Computed values

formula  space group  system  functional  remark  result  experiment
Li6S2Se  #139  (001)-plane biaxial strain: +0.75%  DFT-r2SCAN  -  ε_s 7.5  -
InGaN2  #160  -  WC  -  computed band gap 0.16 eV  In0.5Ga0.5N (alloy, wurtzite, P63mc): band gap 1.75 eV (film, 295 K, optical absorption)
MgYCu2  #225  -  DFT-HSE06  -  atomic volume 18.5 Å³/atom  -
V3Ru  #71  keeping the Nb3Ru lattice  DFT-PBEsol  without LO-TO splitting  highest-frequency Γ mode without LO–TO splitting 227 cm-1  -
Sr2Ga2O5  #12  keeping the Sr2In2O5 lattice  DFT-HSE06  -  computed smallest valence-to-conduction band gap at the same k-point 2.782 eV  -
BaCu2GeS4  #152  P = 3 GPa  DFT-PBEsol  -  softest optical mode frequency at q = 0 (negative if unstable) 47.46 cm-1  -
ZrSi2C3  #44  -  PBE0-1/3  without LO-TO splitting  highest-frequency Γ mode without LO–TO splitting 826 cm-1  -
Ti3Mo5  #5  -  DFT-PBEsol  -  B_0 208 GPa  -
wurtz-stannite ZnCu2SiS4  -  -  DD-r²SCANH  -  computed band gap 2.77 eV  band gap 3.1 eV (wurtz-stannite, indirect, E parallel to c, extrapolated to 0 K)
ZrTaNb2  #225  -  DFT-r2SCAN  -  elastic stiffness c44 26.92 GPa; VRH Poisson's ratio 0.410; longitudinal acoustic velocity (polycrystalline average) 4.419 km/s; polycrystalline transverse sound velocity 1.726 km/s; Debye temperature derived from elastic moduli 218.3 K  -
AcSCl  F-43m  +1% biaxial strain in the (111) plane, other dimensions held  DFT-PBEsol  -  total energy per atom referenced to zero strain 2.104 meV/atom; direction-averaged in-plane stress σ_ip (positive for tension) 1.272 GPa  -
villiaumite (sodium fluoride)  -  (111)-plane biaxial strain: +3%  PET-OMat-S+D3(BJ) (machine-learned potential)  -  total energy per atom referenced to zero strain 6.001 meV/atom; direction-averaged in-plane stress σ_ip (positive for tension) 2.589 GPa  -
CrAsSiO  #129  -  DFT-PBEsol  -  atomic volume 17.2 Å³/atom  -
MgCdPt2O6  #146  -  DFT-r2SCAN  without LO-TO splitting  highest-frequency Γ mode without LO–TO splitting 627 cm-1  -
LiMn3S4F2  #164  uniaxial strain ε = +1% along [11-20]  rVV10  without LO-TO splitting  highest-frequency Γ mode without LO–TO splitting 345 cm-1  -
La3YO4F4  I4mm  -  DFT-r2SCAN  -  hole effective mass (harmonic mean over directions) 2.552 m0; largest normal-mode wavenumber at the simulation cell's Brillouin-zone center 558.5 cm-1; enthalpy of mixing ΔH_mix from the P4/nmm end members YOF and LaOF 17.15 meV/atom  -
NaInTe2  #115  -  PBEsol+D3(BJ)  -  atomic volume 35.9 Å³/atom  NaInTe2 (I4/mcm): volume 31.53 Å³/atom (diffraction)
ZrIn6  Fm-3m  -  DFT (LDA)  -  atomic volume 24.0 Å³/atom  -
Ca3GaO  #221  (001)-plane biaxial strain: +1.6%  HSEsol  doubtful: the k-mesh, or the interpolation on it, may be too coarse; without LO-TO splitting  highest-frequency Γ mode without LO–TO splitting 322 cm-1  -
Mg3ZnO4  #166  uniaxial strain ε = +1.6% along [1-100]  PET-MAD-S 1.6+D3(BJ) (machine-learned potential)  -  total energy per atom referenced to zero strain 2.287 meV/atom; uniaxial stress (tension positive) 4.749 GPa  -
Cd4In6O12Te  #217  -  DFT-r2SCAN  doubtful  hole effective mass (harmonic mean over directions) 0.626 m0  -
MgScIrRh  #216  -  DFT-PBEsol  -  B_0 156 GPa  -
VNiSi  #74  -  DFT-PBEsol  -  electron-phonon resistivity at 300 K 37.3 μΩ·cm  -
InAl2N3  I-4m2  +0.5% biaxial strain in the (001) plane  revPBE0  -  computed smallest valence-to-conduction band gap at the same k-point 3.662 eV  -
Mo2CuNi  Pmm2  -  PET-OMat-S (machine-learned potential)  without LO-TO splitting  highest-frequency Γ mode without LO–TO splitting 264 cm-1  -
RbAu3Si  #160  (11-20)-plane biaxial strain: +1.5%  DFT-PBEsol  without LO-TO splitting  highest-frequency Γ mode without LO–TO splitting 302 cm-1  -
Ba2PdSe  #166  -  PET-OMat-S (machine-learned potential)  -  ΔE_f -1.20 eV per atom  -
CaPtSn2Si  #107  -  PBEsol+U+SOC  -  computed band gap 0.00 eV  -
GeSn  #53  -  DFT-PBEsol  -  density of states within about 0.2 eV of the Fermi energy 0.107 states/eV per atom  -
beryllia  #225  -  GW (G0W0@HSE06)  -  computed smallest valence-to-conduction band gap at the same k-point 11.85 eV  BeO (wurtzite, P63mc): band gap 10.6 eV
KAgGa2S4  #121  -  DFT-r2SCAN  without LO-TO splitting  highest-frequency Γ mode without LO–TO splitting 350 cm-1  -
Cu6InSn  #225  keeping the Ag6InSn lattice  DFT-r2SCAN  -  density of states within about 0.2 eV of the Fermi energy 0.360 states/eV per atom  -